When the (100) facet of monoclinic BaNiSi (P21/c) (slab: large) is calculated with the study of adsorption in BEEF-vdW (on RPBE's structures), the σ_BEEF-vdW(ΔE_ads(O)) is 0.41 eV.
When orthorhombic ScZr4N5 (Immm) is calculated with r2SCAN, the calculated band gap Eg is 0.00 eV.
When the (1-11) facet of triclinic CoPd7Si8 (P-1) is calculated with r2SCAN, the r2SCAN-calculated energy of nondissociative adsorption of N2 is -0.37 eV.
We ran r2SCAN on the (110) surface of Pr3TlN (Pm-3m) and found that its specific surface energy is 1.09 J/m^2.
Experiment gives AgInSe2 (I-42d) a band gap of 1.24 eV (chalcopyrite, 300 K). When chalcopyrite silver indium diselenide is calculated with HSE06 with spin-orbit coupling, the calculated band gap Eg is 0.85 eV.
We ran r2SCAN+U on CuCoP2O7 (P1) and found that its enthalpy of formation is -2.00 eV per atom.
When the (20-1) facet of monoclinic Sc4ZrO (C2/c) is calculated with r2SCAN+rVV10, the specific surface energy is 1.65 J/m^2.
We ran r2SCAN on tetragonal UAl2Ge (P4/mmm) and found that its maximum local magnetic moment is 2.15 μ_B, its magnetic polarization J is 0.00 T, its absolute value of the spin polarization at EF is 0.00 % and its min(E_non-FM) − EFM is -75 meV per magnetic atom.
When the (10-11) facet of hexagonal barium magnesium tantalate (P63/mmc) is calculated with r2SCAN (remark: may be polar), the specific surface energy is 1.16 J/m^2.
Measurements on Ba2CuO2Cl (R-3m) find a volume of 24.99 Å³/atom (diffraction). When Ba2CuO2Cl (R-3m) is calculated with r2SCAN, the average volume per atom is 25.1 A^3/atom.
We ran r2SCAN on tetragonal GdCo4B4 (P42/nmc) and found that its modulus of rigidity is 114 GPa and its elastic modulus is 294 GPa.
When an iridium substitutional on silicon in zinc blende silicon carbide is calculated with the study of a defect (r2SCAN, against HSE06's band edges), the E_form (mid-gap Fermi level, growth conditions favoring the defect) is 4.19 eV.
We ran RPA, on RPBE's structures on the (100) facet of monoclinic Mg3Rh4B2 (P2/m) and found that its CO adsorption energy E_ads calculated within the random-phase approximation (RPA) is -1.60 eV.
We ran r2SCAN+rVV10 on orthorhombic Hf2ZrN4 (Cmcm) and found that its K0 is 251 GPa.
When gamma-InSe (R3m) is calculated with rev-vdW-DF2, the magnetization M is 0.00 μB/atom.
We ran r2SCAN on the (100) facet of monoclinic GaHf6N3 (P21/m) and found that its specific surface energy is 1.82 J/m^2.